First-principles data

B2 ScCu by PBE -> a 3.255 Å, density 5.225 g/cm3, mean nearest-neighbour distance 2.819 Å, shortest interatomic distance 2.819 Å [experimental value: a = 3.256 Å (CsCl type, 298 K)]
tetragonal HfZr2TiO8 [I-4, tetragonal] by r²SCAN -> a 5.031 Å, c-axis length 10.45 Å, density 6.741 g/cm3, mean nearest-neighbour distance 1.975 Å, average nearest-neighbor distance around Zr (CN = 4) 2.124 Å
monoclinic LiCuAl10O16 [P2/m, monoclinic] by PBEsol -> a 5.634 Å, b-axis length 5.671 Å, c-axis length 7.951 Å, β angle of the conventional unit cell 90.09 deg
rhombohedral Sb2Se2Te [R-3m, rhombohedral], Pb_Sb, 1 in 14 by PBE+D3(BJ) -> a 4.107 Å, c-axis length 28.75 Å, mean distance between the dopant and its 6 nearest neighbours 3.102 Å, atomic volume change ΔΩ/Ω0 0.413 %
B2 ScAl by PBEsol -> a 3.344 Å [experimental value: a = 3.45 Å (CsCl type, 298 K)]
spinel Sn3N4 [Fd-3m, cubic] by PBEsol -> a 9.044 Å [experimental value: a = 9.037 Å (γ, spinel)]
orthorhombic W2TiVO8 [Cmmm, orthorhombic] by PBE (remark: doubtful) -> a 6.676 Å, b-axis length 6.866 Å, c-axis length 5.704 Å, density 7.551 g/cm3, mean nearest-neighbour distance 1.967 Å, shortest interatomic distance 1.909 Å
tetragonal ordered Zr0.5Hf0.5O2 [I-4m2, tetragonal], Ga_Hf, 1 in 5 by PBE -> a 4.011 Å, c-axis length 10.62 Å, mean distance between the dopant and its 6 nearest neighbours 2.034 Å, atomic volume change ΔΩ/Ω0 -1.359 %
monoclinic HfSnS4 [C2/m, monoclinic] by PBE+D3(BJ) -> a 13.12 Å, b-axis length 3.624 Å, c-axis length 6.358 Å, density 5.285 g/cm3, mean nearest-neighbour distance 2.549 Å, β angle of the conventional unit cell 117.8 deg
tetragonal LiZr2Sb3 [P-4m2, tetragonal] by PBEsol -> a 3.965 Å, c-axis length 8.464 Å, density 6.921 g/cm3, mean nearest-neighbour distance 2.878 Å, average nearest-neighbor distance around Li (CN = 8) 2.921 Å
trigonal Pt2S2SeTe [P3m1, trigonal] by rev-vdW-DF2 -> a 3.772 Å, c-axis length 9.735 Å
InS, free-standing 2D crystal by PBEsol -> a 3.843 Å, vertical distance between the top and bottom atoms 5.157 Å
CoNi2Si6 [P-3m1], Fe substituting for Ni, 25% Fe by PBEsol -> a 3.768 Å, c-axis length 9.291 Å, mean distance between the dopant and its 8 nearest neighbours 2.300 Å, atomic volume change ΔΩ/Ω0 -0.272 %
Sn3Ge [C2/c] by PBEsol -> a 6.236 Å, b-axis length 16.01 Å, c-axis length 4.246 Å, density 7.182 g/cm3, mean nearest-neighbour distance 2.854 Å, β angle of the conventional unit cell 110.7 deg
trigonal NbMoCN [P3m1, trigonal] by r²SCAN -> a 2.955 Å, c-axis length 5.536 Å
Ta2NbSi6 [C222] by PBE -> a 4.807 Å, b-axis length 8.329 Å, c-axis length 6.600 Å, density 7.834 g/cm3, mean nearest-neighbour distance 2.583 Å, shortest interatomic distance 2.566 Å
Mo4S7Se [Cm], Cl substituting for S (site 2 of 7), 14.3% Cl by PBE+D3(BJ) -> a 25.36 Å, b-axis length 3.161 Å, c-axis length 5.449 Å, mean distance between the dopant and its 3 nearest neighbours 2.526 Å, atomic volume change ΔΩ/Ω0 0.854 %
rhombohedral TiNbC2 [R-3m, rhombohedral] by PBEsol -> a 3.097 Å, c-axis length 15.13 Å
rhombohedral Mg2PBr [R3m, rhombohedral], Si_P, 1 in 7 by PBE -> a 4.298 Å, c-axis length 21.57 Å, mean distance between the dopant and its 4 nearest neighbours 2.580 Å, atomic volume change ΔΩ/Ω0 1.379 %
rhombohedral PbSnSSe [R3m, rhombohedral] by PBEsol -> a 4.190 Å, c-axis length 20.51 Å
Al4As3Sb [P3m1] by PBEsol -> a 4.088 Å, c-axis length 13.47 Å
AlB5N6 [Cm] by LDA -> a 13.81 Å, b-axis length 2.615 Å, c-axis length 4.301 Å
tetragonal Ni3Al5 [P4/mmm, tetragonal] by PBEsol -> a 3.839 Å, c-axis length 6.910 Å
M-type LuTaO4 [C2/c, monoclinic], W_Ta, 1 in 4 by PBEsol -> a 6.856 Å, b-axis length 10.80 Å, c-axis length 5.015 Å, mean distance between the dopant and its 4 nearest neighbours 1.900 Å, atomic volume change ΔΩ/Ω0 -0.048 %
tetragonal Ti2Ni2In [P42/mnm, tetragonal] by PBEsol -> a 6.843 Å, c-axis length 6.175 Å, density 7.533 g/cm3, mean nearest-neighbour distance 2.529 Å, shortest interatomic distance 2.450 Å [experimental value: a = 6.943, c = 6.232 Å (powder, X-ray diffraction)]
In2AlAsSb2 [Cm] by LDA -> a 7.563 Å, b-axis length 13.17 Å, c-axis length 4.366 Å
bcc Fe [Im-3m] by PBEsol -> a 2.788 Å, density 8.556 g/cm3, mean nearest-neighbour distance 2.415 Å, average nearest-neighbor distance around Fe (CN = 8) 2.415 Å [experimental value: a = 2.866 Å (bcc, polycrystal, 298 K, high-purity vacuum-melted iron), density 7.86 g/cm³ (pure)]
monoclinic MgTiO3 [C2/m, monoclinic] by r²SCAN -> a 11.17 Å, b-axis length 2.945 Å, c-axis length 6.560 Å
monoclinic CoFe [C2/m, monoclinic] by PBE -> a 9.017 Å, b-axis length 2.827 Å, c-axis length 8.070 Å, β angle of the conventional unit cell 117.0 deg
orthorhombic WCrSi4 [Cmmm, orthorhombic] by PBE -> a 4.484 Å, b-axis length 7.724 Å, c-axis length 4.476 Å, density 7.460 g/cm3, mean nearest-neighbour distance 2.550 Å, shortest interatomic distance 2.510 Å
Ti3Al5 [Pmmm], Pb substituting for Al (site 1 of 4), 1 in 20 by PBEsol -> a 3.909 Å, b-axis length 4.011 Å, c-axis length 8.108 Å, mean distance between the dopant and its 12 nearest neighbours 2.901 Å, atomic volume change ΔΩ/Ω0 1.579 %
orthorhombic antiperovskite Ca3NAs by PBEsol -> a 6.646 Å, b-axis length 9.443 Å, c-axis length 6.645 Å, density 3.332 g/cm3, mean nearest-neighbour distance 2.508 Å, average nearest-neighbor distance around As (CN = 12) 3.337 Å [experimental value: a = 6.711, b = 9.52, c = 6.716 Å (diffraction, on the paper's own axes)]